{"compound": "zinc-blende ZnO", "system": "under uniaxial strain of -1.2% in the [001] direction", "method": "DFT (PBEsol)", "volume per atom [Å³ per atom]": 11.8, "experiment": "unstrained ZnO (P63mc): volume 11.90 Å³/atom (293 K, diffraction)"}
{"compound": "Ga2AsSb", "space_group": "P3m1", "method": "DFT (PBEsol)", "remark": "doubtful", "volume per atom [Å³ per atom]": 25.6}